Computed values

[PBE] BGaP2 [P-4m2]: atomic volume = 16.2 A^3/atom
[PBEsol] TiVCN [P3m1]: frequency of the lowest Γ-point optical mode (negative values denote imaginary frequencies) = 259.3 cm^-1, e-ph resistivity at room temperature (I ∥ ab) = 33.68 μΩ-cm, ρph(300 K) along c = 16.68 μΩ-cm, electron-phonon coupling constant λ = 0.299, average distance an electron travels between collisions at room temperature = 8.375 nm
[PBEsol] pyrite-type magnesium ditelluride [Pa-3]: electron band mass = 0.41 mₑ
[r2SCAN] delafossite CuRhO2 [R-3m], +0.8% biaxial strain in the (0001) plane: atomic volume = 11.9 A^3/atom; vs observed: unstrained CuRhO2 (R-3m): volume 11.71 Å³/atom (diffraction)
[GFN1-xTB (tight binding)] zinc-blende boron nitride, (001)-plane biaxial strain: +1.5%: strain energy per atom = 6.789 meV atom⁻¹, average of the two in-plane principal stresses (tension taken as positive) = 12.05 GPa
[PBEsol] hcp Cd [P63/mmc]: electronic density of states near the Fermi level (within about 0.2 eV) = 0.284 states/eV per atom
[PET-MAD-S 1.6 (machine-learned potential)] sodium thallium oxide (NaTlO2) [R-3m], (0001)-plane biaxial strain: -2%: mean κ_lat (T = 300 K) = 6.788 W/(m K), lattice thermal conductivity perpendicular to the c axis at room temperature = 7.852 W/(m K), phonon thermal conductivity along the c-axis at room temperature = 4.659 W/(m K), isotopically pure lattice thermal conductivity κ_pure at room temperature, averaged over x, y and z = 6.798 W/(m K)
[r2SCAN] B2 IrAl [Pm-3m]: electrical resistivity at 300 K = 3.3 μΩ-cm
[MACE-MPA-0 (machine-learned potential)] GaBAsSb [R3m] (remark: without LO-TO splitting): highest Γ-point phonon frequency = 396 cm^-1
[PET-OMAD-S (machine-learned potential)] ordered Ga0.5Al0.5Sb [P-4m2]: atomic volume = 28.8 A^3/atom
[PBEsol] La-Zn compound LaZn [Pm-3m], pressure: 4 GPa (remark: without LO-TO splitting): highest Γ-point phonon frequency = 138 cm^-1
[LDA] rock-salt HfC [Fm-3m], at 16 GPa: atomic volume = 11.4 A^3/atom
[optB88-vdW] GaBNP [P3m1]: atomic volume = 12.2 A^3/atom
[PBEsol] FeB-type titanium monosilicide [Pnma]: elastic Debye temperature θD = 664.7 K
[PET-OMAD-S (machine-learned potential)] ordered Ga0.25Al0.75As [P-43m]: G_VRH = 36.62 GPa, E_VRH = 92.77 GPa, elastic constant C11 = 98.67 GPa, elastic constant C12 = 50.10 GPa, elastic constant C44 = 48.22 GPa, isotropic Poisson ratio (VRH) = 0.267
[r2SCAN] NaNCO [R3m], (0001)-plane biaxial strain: +1.5%: lattice parameter along the a axis = 3.614 Å, unit cell dimension c = 14.97 Å, calculated density = 1.913 g cm⁻³, average nearest-neighbor distance ⟨dNN⟩ = 1.507 Å, shortest center-to-vertex distance in the N coordination polyhedron = 1.187 Å, d_max from N to its first coordination shell = 1.187 Å; vs observed: unstrained NaNCO (F5_1 type, R3m): density 1.937 g/cm³; unstrained NaNCO (R3m): a = 3.576, c = 15.1 Å
[PET-OMat-S+D3(BJ) (machine-learned potential)] zinc-blende cadmium(II) telluride, (111)-plane biaxial strain: +2.25%: atomic volume = 35.6 A^3/atom; vs observed: unstrained CdTe (F-43m): volume 34.01 Å³/atom (diffraction)
[TPSS] c-boron monophosphide: calculated electronic band gap = 1.26 eV; vs observed: band gap 2.1 eV
[LDA] ordered Rb0.25Na0.75Br [Pm-3m]: directional harmonic mean hole mass ⟨1/mh*⟩⁻¹ = 0.902 mₑ, G_VRH = 10.88 GPa, E_VRH = 28.15 GPa, largest normal-mode wavenumber at the simulation cell's Brillouin-zone center = 180.7 cm^-1, NaBr–RbBr mixing energy (Fm-3m endmembers as reference) = 77.94 meV atom⁻¹, isotropic Poisson ratio (VRH) = 0.294
[r2SCAN] Ta-W-Cu compound Ta2WCu [P4/mmm]: frequency of the lowest Γ-point optical mode (negative values denote imaginary frequencies) = 98.40 cm^-1, e-ph resistivity at room temperature (I ∥ ab) = 35.74 μΩ-cm, ρph(300 K) along c = 27.73 μΩ-cm, electron-phonon coupling constant λ = 0.723, average distance an electron travels between collisions at room temperature = 3.700 nm
[r2SCAN] hcp elemental tin: bulk resistivity × MFP, c direction = 6.803 10⁻¹⁶ Ω m², energy relative to the β-Sn phase = 118.8 meV atom⁻¹
[LDA] Li3Sb (trilithium antimonide) [Fm-3m], +0.5% uniaxial deformation along [111]: atomic volume = 16.4 A^3/atom; vs observed: unstrained Li3Sb (Fm-3m): volume 17.64 Å³/atom (diffraction)
[r2SCAN] aluminum niobium carbide (AlNbC2) [P-6m2] (remark: without LO-TO splitting): highest Γ-point phonon frequency = 598 cm^-1
[SCAN] ordered ZnTe0.25Se0.75 [P-43m] (remark: doubtful: it includes the strain energy of another functional's geometry): ZnSe–ZnTe mixing energy (F-43m endmembers as reference) = 19.39 meV atom⁻¹